Calculated properties

Within PBE+D3(BJ), Mg3Se2S (Cmc21) is found to have a directional harmonic mean hole mass ⟨1/mh*⟩⁻¹ of 0.527 m0.

Within DFT (PBE), orthorhombic BaPbZr2O6 (Pmm2) (-1.5% isotropic strain within the (100) plane) (remark: doubtful) is found to have a directional harmonic mean hole mass ⟨1/mh*⟩⁻¹ of 1.661 m0.

Within DFT (PBEsol), monoclinic Hg6Si2O7 (C2/m) is found to have a directional harmonic mean hole mass ⟨1/mh*⟩⁻¹ of 0.736 m0.

rhombohedral GeSnSeTe (R3m) was studied in DFT (PBE) (remark: doubtful), where its directional harmonic mean hole mass ⟨1/mh*⟩⁻¹ equals 0.166 m0.

Within DFT (LDA), monoclinic SnSi3O8 (C2) (remark: doubtful) is found to have a directional harmonic mean hole mass ⟨1/mh*⟩⁻¹ of 4.107 m0.

monoclinic BeCd4Zn3Te8 (Pm) was studied in PBE+D3(BJ), where its directional harmonic mean hole mass ⟨1/mh*⟩⁻¹ equals 0.266 m0.

Within MS2, orthorhombic Sr2BiNbO6 (Pmm2) (constrained to the Ba2BiNbO6 lattice) (remark: doubtful) is found to have a directional harmonic mean hole mass ⟨1/mh*⟩⁻¹ of 1.032 m0.

monoclinic Mg2CdSn5O8 (Pm) was studied in r²SCAN+D3(BJ) (remark: doubtful: the gap is so narrow that the bands may be inverted), where its directional harmonic mean hole mass ⟨1/mh*⟩⁻¹ equals 1.599 m0.

SnSi2O6 (C222) was studied in DFT (r2SCAN), where its directional harmonic mean hole mass ⟨1/mh*⟩⁻¹ equals 1.960 m0.

Within rVV10, trigonal ScGe2SbS5 (P3m1) is found to have a directional harmonic mean hole mass ⟨1/mh*⟩⁻¹ of 1.324 m0.

Experimentally, unstrained ZnS (P63mc) has a hole mass of 1.4 m_e (along c, top). Within DFT (PBEsol), wurtzite ZnS (P63mc) (-3.6% uniaxial strain along [11-20]) is found to have a directional harmonic mean hole mass ⟨1/mh*⟩⁻¹ of 0.432 m0, an energy relative to the unstrained structure of 7.872 meV atom⁻¹ and an applied uniaxial stress (σ > 0 for tension) of -3.559 GPa.

An ultrathin sheet of GeSb2SeTe3 (strained -2.4% along both in-plane axes) was studied in PW91, where its directional harmonic mean hole mass ⟨1/mh*⟩⁻¹ equals 0.253 m0.

Zn2InAl3O8 (R-3m) was studied in BLYP, where its directional harmonic mean hole mass ⟨1/mh*⟩⁻¹ equals 1.808 m0.

Within DFT (r2SCAN), YAl3InN5 (Imm2) is found to have a directional harmonic mean hole mass ⟨1/mh*⟩⁻¹ of 0.492 m0.

Within DFT (PBE), rhombohedral LiHNb2O6 (R3) (at a pressure of 3 GPa) is found to have a directional harmonic mean hole mass ⟨1/mh*⟩⁻¹ of 1.698 m0.

monoclinic Ga3AlN4 (Cm) (uniaxial strain ε = -1.5% along [001]) was studied in DFT (PBEsol), where its directional harmonic mean hole mass ⟨1/mh*⟩⁻¹ equals 0.535 m0, its energy relative to the unstrained structure equals 2.353 meV atom⁻¹ and its applied uniaxial stress (σ > 0 for tension) equals -4.413 GPa.

tetragonal SnGeO4 (P-42_1m) was studied in DFT (LDA), where its directional harmonic mean hole mass ⟨1/mh*⟩⁻¹ equals 1.469 m0.

Sc4InN5 (R-3m) was studied in DFT (LDA), where its directional harmonic mean hole mass ⟨1/mh*⟩⁻¹ equals 0.383 m0.

An ultrathin sheet of InSe (indium monoselenide) (uniaxially strained in-plane by +1.2%, normal to a shortest lattice vector) was studied in DFT (PBE) (remark: doubtful), where its directional harmonic mean hole mass ⟨1/mh*⟩⁻¹ equals 3.350 m0.

orthorhombic Na2MgSe2 (Ibam) (uniaxial strain ε = -2.4% along [001]) was studied in DFT (PBEsol) (remark: doubtful), where its directional harmonic mean hole mass ⟨1/mh*⟩⁻¹ equals 1.073 m0.

trigonal InAlN2 (P3m1) ((0001) in-plane biaxial strain of +1%, no out-of-plane cell relaxation) was studied in RPBE+D3, where its directional harmonic mean hole mass ⟨1/mh*⟩⁻¹ equals 0.428 m0.

Within DFT (PBEsol), rhombohedral Pb6CdSe7 (R-3m) (remark: doubtful: the gap is so narrow that the bands may be inverted) is found to have a directional harmonic mean hole mass ⟨1/mh*⟩⁻¹ of 0.131 m0.

Within LDA (VWN), Janus SnSSe (P3m1) is found to have a directional harmonic mean hole mass ⟨1/mh*⟩⁻¹ of 0.671 m0.

Within r²SCAN+rVV10, monoclinic PbGe3Se4 (Pm) (+1.5% isotropic strain within the (001) plane) is found to have a directional harmonic mean hole mass ⟨1/mh*⟩⁻¹ of 0.558 m0, an energy relative to the unstrained structure of 2.678 meV atom⁻¹ and a direction-averaged in-plane stress σip (positive for tension) of 1.222 GPa.

tetragonal BaSrZr2O6 (P4/mmm) (sheared by +2.25% between the [100] and [001] axes) was studied in DFT (LDA) (remark: doubtful), where its directional harmonic mean hole mass ⟨1/mh*⟩⁻¹ equals 1.192 m0.

rhombohedral YLuSe2F2 (R-3m) was studied in DFT (PBEsol), where its directional harmonic mean hole mass ⟨1/mh*⟩⁻¹ equals 0.408 m0.

trigonal Mg4Se3Te (P3m1) was studied in DFT (PBEsol), where its directional harmonic mean hole mass ⟨1/mh*⟩⁻¹ equals 0.499 m0.

rhombohedral MgZn6O7 (R3m) (+3% isotropic strain within the (0001) plane) was studied in DFT (PBEsol), where its directional harmonic mean hole mass ⟨1/mh*⟩⁻¹ equals 0.485 m0, its energy relative to the unstrained structure equals 15.76 meV atom⁻¹ and its direction-averaged in-plane stress σip (positive for tension) equals 7.141 GPa.

monoclinic In2As3Al3N8 (Pm) was studied in DFT (PBE), where its directional harmonic mean hole mass ⟨1/mh*⟩⁻¹ equals 1.070 m0.

Within DFT (PBE), rhombohedral AgLiTaNbO6 (R3) (remark: doubtful) is found to have a directional harmonic mean hole mass ⟨1/mh*⟩⁻¹ of 1.851 m0.

Within DFT (PBE), orthorhombic Ba2SrZr3O9 (Pmm2) (remark: doubtful) is found to have a directional harmonic mean hole mass ⟨1/mh*⟩⁻¹ of 1.464 m0.

Within DFT (PBE), ZrHf3O8 (C222) (remark: doubtful) is found to have a directional harmonic mean hole mass ⟨1/mh*⟩⁻¹ of 1.116 m0.